DFT results

Compound; Symmetry; Functional; Electronic permittivity by r2SCAN; expt.
orthorhombic CsLi₂Br₃; Immm, #71; r²SCAN; 2.89; -
tetragonal Pb₂LuTaO₆; I4, #79; r²SCAN; 5.70; -
trigonal Ba₅Lu₂Hf₅O₁₈; P3, #143; r²SCAN; 4.28; -
Sr2SnS4; Ama2; r²SCAN; 4.82; -
scheelite-type NaBiW₂O₈; I4̄, #82; r²SCAN; 4.46; -
tetragonal Cs₄BiSbCl₁₂; P4/mmm, #123; r²SCAN; 3.51; -
triclinic Ba₃Cu₂Ge₇S₁₈; P1, #1; r²SCAN; 6.30; -
CsAgH2; R-3c; r²SCAN; 3.48; -
wurtzite-derived Mg₂PN₃; -; r²SCAN; 3.97; -
orthorhombic RbPbBr₃; Pnma, #62; r²SCAN; 3.82; -
tetragonal LaNbO₄; I4₁/a, #88; r²SCAN; 4.33; -
MgCd2WO6; R3; r²SCAN; 4.68; -
orthorhombic LaTaO₄; -; r²SCAN; 4.68; LaTaO4 (monoclinic P21/c): electronic permittivity 4.63 (ceramic, 300 K, infrared reflectivity fit)
hexagonal SrAgAs; P6₃/mmc, #194; r²SCAN; 13.92; -
monoclinic CsCuSe₄; P2₁, #4; r²SCAN; 6.41; -
monoclinic Ag₂VO₄; C2/m, #12; r²SCAN; 9.70; -
orthorhombic BaSrPtH₆; Pbam, #55; r²SCAN; 6.77; -
trigonal AgI; P3m1, #156; r²SCAN; 5.04; AgI (phase not stated): electronic permittivity 4.9
rhombohedral Tl₆SnI₁₀; R3, #146; r²SCAN; 6.56; -
cubic Cs₂InGaBr₆; Fm3̄m, #225; r²SCAN; 8.01; -
hexagonal Be₄OF₆; P6₃mc, #186; r²SCAN; 1.93; -
orthorhombic LiBF₄; Cmcm, #63; r²SCAN; 1.79; -
cuprite Cu₂O; -; r²SCAN; 8.31; electronic permittivity 6.46
AlSbO4; I41md; r²SCAN; 3.65; -